First-principles data

1. Mg6SeTe5 [Cmmm], (001) in-plane biaxial strain of +0.8%: SCAN calculated min. direct gap 0.995 eV
2. SnGe3Se4 [Pm], -1% uniaxial strain along [100]: HSE06@PBE calculated min. direct gap 1.309 eV
3. magnesium telluride [P6422]: GW (G₀W₀@PBE) calculated min. direct gap 2.622 eV; vs experimental value: MgTe (F-43m): band gap = 3.5 eV (quoted in the Experimental column of Table 1)
4. SSe7Zr4 [Pm]: HSE06@PBE calculated min. direct gap 1.233 eV
5. HfO8Zr3 [P-42m], (001) in-plane biaxial strain of +2%: SCAN calculated min. direct gap 4.332 eV
6. TiO2-II [Pbcn], +3% biaxial strain in the (010) plane, other dimensions held: GFN1-xTB (tight binding) calculated min. direct gap 1.971 eV; vs experimental value: unstrained TiO2 (anatase, I41/amd): smallest direct gap = 3.5 eV
7. Rb6ClBr5 [C2/m], +1% biaxial strain in the (100) plane, other dimensions held: HSE06@PBE calculated min. direct gap 5.205 eV
8. O8SiTiZr2 [I-4m2], (001) in-plane biaxial strain of -1%: DFT-PBEsol calculated min. direct gap 3.485 eV
9. Bi2Se3 [Pnma], -2.4% biaxial strain in the (010) plane: PBE+D3(BJ) calculated min. direct gap 0.792 eV; vs experimental value: unstrained Bi2Se3 (tetradymite, R-3m): band gap = 0.27 eV (298 K)
10. AlB2In3N6 [Cm]: DFT (LDA) calculated min. direct gap 0.780 eV
11. Ge2SSe3 [C2], -0.8% uniaxial strain parallel to [001]: PBE+D3 calculated min. direct gap 1.841 eV
12. Hf2ZrTiO8 [Pm], -3.6% uniaxial strain along [001]: DFT-HSE06 calculated min. direct gap 4.659 eV
13. SSe3Sn2 [Pm]: DFT-HSE06 calculated min. direct gap 1.405 eV
14. AlAs2Ga3Sb2 [Cm]: r2SCAN+D3(BJ) calculated min. direct gap 0.353 eV
15. Ge4Si3Sn [Pmm2], (001) in-plane biaxial strain of +1%: DFT-PBE calculated min. direct gap 0.294 eV
16. magnesia, +1.6% biaxial strain in (111), no Poisson relaxation: HSE06@PBE calculated min. direct gap 5.848 eV; vs experimental value: unstrained MgO (rock-salt, Fm-3m): band gap = 7.8 eV (approximate)
17. 1T-hafnium diselenide, (0001) in-plane biaxial strain of +1%: DFT-HSE06 calculated min. direct gap 2.056 eV; vs experimental value: unstrained HfSe2 (1T, P-3m1): smallest direct gap = 2.02 eV (reflectivity)
18. Ge2S5SbSc [P3m1]: GW (G₀W₀@PBEsol) calculated min. direct gap 1.019 eV
19. MgSiO3 [C2/m], +2% biaxial strain in the (001) plane: PBE0@PBE calculated min. direct gap 7.008 eV; vs experimental value: unstrained MgSiO3 (enstatite, Pbca): band gap = 8.8 eV (300 K, normal-incidence specular reflectance)
20. CuAu-I ordered As2GaIn, under 1.5 GPa: r2SCAN+rVV10 calculated min. direct gap 0.484 eV; vs experimental value: Ga0.5In0.5As (alloy, F-43m): band gap = 0.72 eV (polycrystal, 300 K, direct, n = 5e16 to 2.5e18 cm-3, photoconductivity)
21. Cd3HgS3Se [P3m1]: WC (remark: doubtful: the gap is so narrow that the bands may be crossed or inverted) calculated min. direct gap 0.025 eV
22. aluminum antimonide, +1.6% biaxial strain in (001), no Poisson relaxation: PBE0@PBE calculated min. direct gap 2.540 eV; vs experimental value: unstrained AlSb (zincblende, F-43m): smallest direct gap = 2.39 eV (0 K)
23. GeHf2N8Si2Zr [C2]: HSE06@PBE calculated min. direct gap 3.071 eV
24. BaHf2O5 [C2/m], +2.25% uniaxial deformation along [010], cell otherwise fixed: HSE06@PBE calculated min. direct gap 5.487 eV